First-principles data

ThSnNSeI (space group Pmmn), temperature: 300 / r2SCAN+rVV10 / lattice thermal conductivity along c at 300 K by the Boltzmann equation in r2SCAN: 0.28 W/(m K)
GaAl₃N₄ (space group P4̄m2, no. 115) / HSE / energy of formation: -1.25 eV per atom
CaBi2O4 (space group P-1) / r²SCAN / bulk modulus: 30 GPa
ZnS (space group Pa3̄, no. 205), wavelength: 193 / HSE06 with independent particles, at long wavelengths / long-wave refractive index by independent particles on HSE06's bands: 2.43 / long-wave birefringence by independent particles on HSE06's bands: 0.000 [measured: ZnS (wurtzite, P63mc): size of the birefringence = 0.004 (single crystal, at 1400 nm); ZnS (zincblende, F-43m): refractive index = 2.36 (single crystal, n0)]
Sr3WO6 (space group C2/c) / r2SCAN+U / net moment: 0.00 μB per atom
InAl₃P₄ (space group I4̄2m, no. 121) / ensemble Monte Carlo (on r2SCAN's valleys corrected by HSE06) / drift velocity of electrons at 100 kV/cm: 1.25 10⁷ cm/s
NiH₁₀As₄O₁₆ (space group P1̄, no. 2) / the spin-polarised Bethe-Salpeter equation (on G0W0's levels from HSE06) / energy of the lowest d-d exciton by the Bethe-Salpeter equation: 0.43 eV
CuZnSe₂ (space group P4̄m2, no. 115) / r²SCAN / bulk modulus: 70 GPa
Na₂Sn₂S₃ (space group I2₁3, no. 199) / HSE / computed band gap: 1.47 eV
ScNiP (space group Pnma, no. 62) / r²SCAN / net moment: 0.00 μB per atom
Li₃Mg₄Ti₂Nb₃Ag₆Sn₂ (space group P4/mmm, no. 123) / r²SCAN / energy of formation: -0.20 eV per atom
NiP₂ (space group Pnnm, no. 58) / GGA-PBEsol / bulk modulus: 162 GPa
DyZrSb (space group I4/mmm, no. 139) / r²SCAN (remark: 4f moments left out; the magnetic order is undecided) / largest atomic moment: 0.05 μB / magnetisation: 0.03 T / size of the spin polarisation at Fermi level: 11 % / lead of parallel spins over the best other order: 0.0 meV per magnetic atom [measured: ordered moment = 4.6 μB (powder, for Dy, 2 K, neutron diffraction)]
IrGe₂ (space group Cmce, no. 64) / r2SCAN+rVV10 / density: 11.48 g/cm³ / energy above competing phases: 36 meV/atom / cohesive energy: 5.47 eV/atom / states at Fermi level: 0.33 per eV per atom
CdGa₂SnN₄ (space group Pmn2₁, no. 31) / r²SCAN / electronic permittivity by r2SCAN: 6.72
TmHO (space group Pnma, no. 62) / HSE (remark: 4f levels left out) / computed band gap: 4.02 eV